According to SevenNet-0 (machine-learned potential), tetragonal Sr2TaNbN2O4 (space group P4cc) has an atomic volume of 13.5 Å3/atom. According to r2SCAN+rVV10, trigonal W2SnSe4Te2 (space group P3m1) has an atomic volume of 24.0 Å3/atom. According to SevenNet-0 (machine-learned potential), rhombohedral Zr2OsCo (space group R-3m) (biaxially strained by +3% in the (110) plane) (remark: not the ground state) has an atomic volume of 17.6 Å3/atom. According to PBEsol, tetragonal Ti3FePdNi3 (space group P4mm) has an atomic volume of 12.9 Å3/atom. According to PBEsol, tetragonal CoPt12Ni3 (space group P4/mmm) has an atomic volume of 14.0 Å3/atom. According to LDA, triclinic C30H20 (space group P-1) has an atomic volume of 9.1 Å3/atom. Measurements on unstrained MgSiO3 (Pbca) find a volume of 10.42 Å³/atom (diffraction). According to PET-MAD-S 1.6 (machine-learned potential), high-pressure clinoenstatite (magnesium metasilicate) (biaxially strained by +2% in the (100) plane) has an atomic volume of 10.4 Å3/atom. According to PET-MAD-S 1.6 (machine-learned potential), monoclinic CsSbH (space group C2/m) has an atomic volume of 35.5 Å3/atom. According to PBEsol, trigonal Sc2Ti3N4 (space group P-3m1) (biaxially strained by +2% in the (0001) plane) has an atomic volume of 11.3 Å3/atom. At the PET-OMat-S (machine-learned potential) level, monoclinic Fe3Co4Pd (space group Pm) (biaxially strained by +1.5% in the (001) plane) shows an atomic volume of 12.0 Å3/atom. At the r2SCAN level, tetragonal SrAg6As2 (space group P4/mmm) (at 3 GPa) shows an atomic volume of 19.4 Å3/atom. According to PET-MAD-S 1.6 (machine-learned potential), orthorhombic Hf3SiO (space group Cmcm) (at 1.5 GPa) has an atomic volume of 15.6 Å3/atom. At the EAM (force field) level, tetragonal Co3FePdNi3 (space group P4mm) shows an atomic volume of 11.6 Å3/atom. According to PBEsol, SrY2S4 (space group P2/m) has an atomic volume of 26.2 Å3/atom. At the PBEsol level, trigonal VTaSiC3 (space group P3m1) (-1% strain applied along the [1-100] axis) shows an atomic volume of 11.8 Å3/atom. According to PBEsol, monoclinic ordered Ta0.25Nb0.75N (space group Cm) has an atomic volume of 10.7 Å3/atom. At the PET-OMat-S (machine-learned potential) level, TiRuRhIn (space group F-43m) shows an atomic volume of 15.7 Å3/atom. At the PBEsol level, Be2BO3H (space group R-3c) (-1.5% biaxial strain in the (0001) plane) shows an atomic volume of 9.4 Å3/atom. Measurements on unstrained CoGa (Pm-3m) find a volume of 11.92 Å³/atom (diffraction). According to r2SCAN-L, CsCl-type CoGa (+3.6% strain applied along the [001] axis) has an atomic volume of 11.7 Å3/atom. At the LDA level, hexagonal Hf3C2Sb (space group P63/mmc) shows an atomic volume of 15.0 Å3/atom. At the r2SCAN level, orthorhombic Ag7Cu (space group Pmmm) shows an atomic volume of 16.6 Å3/atom. In experiments on unstrained Al2Cu (I4/mcm), the volume is 14.96 Å³/atom (diffraction). According to EAM (force field), θ-Al2Cu (-0.75% strain applied along the [100] axis) has an atomic volume of 14.7 Å3/atom. According to GFN1-xTB (tight binding), orthorhombic Ge5Si4C (space group Imm2) (biaxially strained by -0.5% in the (001) plane) has an atomic volume of 20.1 Å3/atom. At the r2SCAN level, cubic perovskite AlBiO3 (space group Pm-3m) shows an atomic volume of 10.6 Å3/atom.